Computed values

Ge2BrF4 [C2] / r2SCAN+rVV10 shifted to the HSE06 gap / static refractive index n(0): 1.78 / ion-clamped dielectric constant: 3.16 / real part of the complex refractive index at 589 nm: 1.82 / long-wavelength Δn: 0.046 / birefringence (λ = 589 nm): 0.054 / ν_d: 26
PuHCl3 [P-1] / r2SCAN+rVV10 shifted to the HSE06 gap / static refractive index n(0): 1.81 / ion-clamped dielectric constant: 3.28 / real part of the complex refractive index at 589 nm: 1.84 / long-wavelength Δn: 0.053 / birefringence (λ = 589 nm): 0.062 / ν_d: 30
Na3B6O10Cl [P212121] / r2SCAN shifted to the HSE06 gap / static refractive index n(0): 1.54 / ion-clamped dielectric constant: 2.36 / real part of the complex refractive index at 589 nm: 1.55 / long-wavelength Δn: 0.036 / birefringence (λ = 589 nm): 0.037 / ν_d: 71
C30H24Cl6N4O8Zn2 [P-1] / r2SCAN+rVV10 shifted to the HSE06 gap / static refractive index n(0): 1.79 / ion-clamped dielectric constant: 3.20 / real part of the complex refractive index at 589 nm: 1.85 / long-wavelength Δn: 0.326 / birefringence (λ = 589 nm): 0.376 / ν_d: 15
AcFeTcO6 [P312] / r2SCAN+U shifted to the HSE06 gap / static refractive index n(0): 2.49 / ion-clamped dielectric constant: 6.18 / real part of the complex refractive index at 589 nm: 2.31 / long-wavelength Δn: 0.264 / birefringence (λ = 589 nm): 0.394 / optical absorption edge at 1 μm⁻¹ (direct transitions only): 1.40 eV
Cs3LaBr6 [C2/c] / r2SCAN+rVV10 shifted to the HSE06 gap / static refractive index n(0): 1.72 / ion-clamped dielectric constant: 2.96 / real part of the complex refractive index at 589 nm: 1.75 / long-wavelength Δn: 0.013 / birefringence (λ = 589 nm): 0.015 / ν_d: 35
Nb2P4O15 [P21] / r2SCAN shifted to the HSE06 gap / static refractive index n(0): 1.69 / ion-clamped dielectric constant: 2.86 / real part of the complex refractive index at 589 nm: 1.72 / long-wavelength Δn: 0.060 / birefringence (λ = 589 nm): 0.063 / ν_d: 42
double perovskite Sr2CaWO6 [P21/c] / r2SCAN shifted to the HSE06 gap / static refractive index n(0): 2.00 / ion-clamped dielectric constant: 4.01 / real part of the complex refractive index at 589 nm: 2.05 / long-wavelength Δn: 0.011 / birefringence (λ = 589 nm): 0.013 / ν_d: 28
C5H11Cl3GaN [P-1] / r2SCAN+rVV10 shifted to the HSE06 gap / static refractive index n(0): 1.62 / ion-clamped dielectric constant: 2.62 / real part of the complex refractive index at 589 nm: 1.63 / long-wavelength Δn: 0.045 / birefringence (λ = 589 nm): 0.048 / ν_d: 56
MnPtI6 [P-31m] / r2SCAN+U+rVV10 shifted to the HSE06 gap / static refractive index n(0): 2.60 / ion-clamped dielectric constant: 6.76 / real part of the complex refractive index at 589 nm: 3.10 / long-wavelength Δn: 0.010 / birefringence (λ = 589 nm): 0.210 / optical absorption edge at 1 μm⁻¹ (direct transitions only): 1.77 eV
Fr5H3Br2 [C2/m] / r2SCAN+rVV10 shifted to the HSE06 gap / static refractive index n(0): 1.72 / ion-clamped dielectric constant: 2.94 / real part of the complex refractive index at 589 nm: 1.76 / long-wavelength Δn: 0.011 / birefringence (λ = 589 nm): 0.014 / ν_d: 21
Cs2NiRh2Se4 [Fmmm] / r2SCAN+rVV10 shifted to the HSE06 gap / static refractive index n(0): 2.77 / ion-clamped dielectric constant: 7.68 / real part of the complex refractive index at 589 nm: 2.70 / long-wavelength Δn: 0.571 / birefringence (λ = 589 nm): 0.248 / optical absorption edge at 1 μm⁻¹ (direct transitions only): 1.57 eV
LiBaBiS3 [P21/m] / r2SCAN shifted to the HSE06 gap + spin-orbit coupling / static refractive index n(0): 2.73 / ion-clamped dielectric constant: 7.44 / real part of the complex refractive index at 589 nm: 3.19 / long-wavelength Δn: 0.143 / birefringence (λ = 589 nm): 0.298 / optical absorption edge at 1 μm⁻¹ (direct transitions only): 1.96 eV
P21/c clinopyroxene LiScSi2O6 / r2SCAN shifted to the HSE06 gap / static refractive index n(0): 1.67 / ion-clamped dielectric constant: 2.80 / real part of the complex refractive index at 589 nm: 1.69 / long-wavelength Δn: 0.010 / birefringence (λ = 589 nm): 0.011 / ν_d: 65 [observed: LiScSi2O6 (C2/c): refractive index 1.702 (at 589 nm, least principal value, optical measurement)]
AuTeBr8 [P-1] / r2SCAN+rVV10 shifted to the HSE06 gap / static refractive index n(0): 2.42 / ion-clamped dielectric constant: 5.85 / real part of the complex refractive index at 589 nm: 2.78 / long-wavelength Δn: 0.321 / birefringence (λ = 589 nm): 0.550 / optical absorption edge at 1 μm⁻¹ (direct transitions only): 1.84 eV
BaMg2F6 [P4/mmm] / r2SCAN shifted to the HSE06 gap / static refractive index n(0): 1.42 / ion-clamped dielectric constant: 2.03 / real part of the complex refractive index at 589 nm: 1.43 / long-wavelength Δn: 0.002 / birefringence (λ = 589 nm): 0.002 / ν_d: 110
La2CuInSe4 [Cmcm] / r2SCAN+rVV10 shifted to the HSE06 gap / static refractive index n(0): 2.79 / ion-clamped dielectric constant: 7.79 / real part of the complex refractive index at 589 nm: 3.10 / long-wavelength Δn: 0.024 / birefringence (λ = 589 nm): 0.139 / optical absorption edge at 1 μm⁻¹ (direct transitions only): 1.65 eV
Pb3Bi2Se6 [R-3m] / r2SCAN shifted to the HSE06 gap + spin-orbit coupling / static refractive index n(0): 4.84 / ion-clamped dielectric constant: 23.4 / real part of the complex refractive index at 589 nm: 5.01 / long-wavelength Δn: 0.300 / birefringence (λ = 589 nm): 0.120 / optical absorption edge at 1 μm⁻¹ (direct transitions only): 0.43 eV
NaZn(CO3)(OH) [Pc] / r2SCAN shifted to the HSE06 gap / static refractive index n(0): 1.60 / ion-clamped dielectric constant: 2.55 / real part of the complex refractive index at 589 nm: 1.61 / long-wavelength Δn: 0.109 / birefringence (λ = 589 nm): 0.114 / ν_d: 62
C10H5Cl4NS2 [P21] / r2SCAN+rVV10 shifted to the HSE06 gap / static refractive index n(0): 1.89 / ion-clamped dielectric constant: 3.59 / real part of the complex refractive index at 589 nm: 1.96 / long-wavelength Δn: 0.410 / birefringence (λ = 589 nm): 0.478 / ν_d: 17
gallium(III) sulfide (Ga2S3) [Cmc21] / r2SCAN+rVV10 shifted to the HSE06 gap / static refractive index n(0): 2.56 / ion-clamped dielectric constant: 6.58 / real part of the complex refractive index at 589 nm: 2.73 / long-wavelength Δn: 0.157 / birefringence (λ = 589 nm): 0.173 / optical absorption edge at 1 μm⁻¹ (direct transitions only): 2.79 eV [observed: Ga2S3 (β, monoclinic, Cc): size of the birefringence 0.0239 (single crystal); Ga2S3 (γ, F-43m): electronic permittivity 5.8 (298 K, infrared reflectivity)]
C14H15Cl2HgN3 [P-1] / r2SCAN+rVV10 shifted to the HSE06 gap / static refractive index n(0): 2.02 / ion-clamped dielectric constant: 4.09 / real part of the complex refractive index at 589 nm: 2.37 / long-wavelength Δn: 0.854 / birefringence (λ = 589 nm): 1.575 / optical absorption edge at 1 μm⁻¹ (direct transitions only): 2.52 eV
Ca4P2Se [Fd-3m] / r2SCAN+rVV10 shifted to the HSE06 gap / static refractive index n(0): 2.28 / ion-clamped dielectric constant: 5.20 / real part of the complex refractive index at 589 nm: 2.50 / optical absorption edge at 1 μm⁻¹ (direct transitions only): 2.95 eV / calculated absorption threshold measured from the band-gap energy: 0.95 eV / optical absorption edge at 10 μm⁻¹ (direct transitions only): 3.09 eV
Ba8SrB6N12 [Pm-3m] / r2SCAN shifted to the HSE06 gap / static refractive index n(0): 2.03 / ion-clamped dielectric constant: 4.12 / real part of the complex refractive index at 589 nm: 2.10 / ν_d: 19 / optical absorption edge at 1 μm⁻¹ (direct transitions only): 3.65 eV / calculated absorption threshold measured from the band-gap energy: 0.44 eV
CdAl4As4Se [R3m] / r2SCAN shifted to the HSE06 gap / static refractive index n(0): 2.78 / ion-clamped dielectric constant: 7.74 / real part of the complex refractive index at 589 nm: 3.05 / long-wavelength Δn: 0.048 / birefringence (λ = 589 nm): 0.068 / optical absorption edge at 1 μm⁻¹ (direct transitions only): 2.48 eV
KMgInCl4 [P21/m] / r2SCAN+rVV10 shifted to the HSE06 gap / static refractive index n(0): 1.77 / ion-clamped dielectric constant: 3.12 / real part of the complex refractive index at 589 nm: 1.81 / long-wavelength Δn: 0.025 / birefringence (λ = 589 nm): 0.025 / ν_d: 24
BaLaMnO4 [Pnma] / r2SCAN+U shifted to the HSE06 gap / static refractive index n(0): 2.08 / ion-clamped dielectric constant: 4.34 / real part of the complex refractive index at 589 nm: 2.14 / long-wavelength Δn: 0.042 / birefringence (λ = 589 nm): 0.052 / ν_d: 27
Li2Cu2PuS4 [C2/m] / r2SCAN shifted to the HSE06 gap / static refractive index n(0): 2.93 / ion-clamped dielectric constant: 8.57 / real part of the complex refractive index at 589 nm: 2.33 / long-wavelength Δn: 0.828 / birefringence (λ = 589 nm): 0.356 / optical absorption edge at 1 μm⁻¹ (direct transitions only): 1.15 eV
RbNdSe2 [R-3m] / r2SCAN+rVV10 shifted to the HSE06 gap / static refractive index n(0): 2.27 / ion-clamped dielectric constant: 5.15 / real part of the complex refractive index at 589 nm: 2.42 / long-wavelength Δn: 0.121 / birefringence (λ = 589 nm): 0.169 / ν_d: 10
CsNaOsO4 [I-4] / r2SCAN shifted to the HSE06 gap / static refractive index n(0): 1.75 / ion-clamped dielectric constant: 3.07 / real part of the complex refractive index at 589 nm: 1.83 / long-wavelength Δn: 0.191 / birefringence (λ = 589 nm): 0.213 / optical absorption edge at 1 μm⁻¹ (direct transitions only): 2.63 eV
CsRe(PO4)2 [P-3] / r2SCAN shifted to the HSE06 gap / static refractive index n(0): 1.87 / ion-clamped dielectric constant: 3.51 / real part of the complex refractive index at 589 nm: 1.58 / long-wavelength Δn: 0.104 / birefringence (λ = 589 nm): 1.121 / optical absorption edge at 1 μm⁻¹ (direct transitions only): 1.75 eV
Fr4PtS [P4/mmm] / r2SCAN shifted to the HSE06 gap / static refractive index n(0): 2.17 / ion-clamped dielectric constant: 4.72 / real part of the complex refractive index at 589 nm: 2.42 / long-wavelength Δn: 0.013 / birefringence (λ = 589 nm): 0.034 / optical absorption edge at 1 μm⁻¹ (direct transitions only): 1.96 eV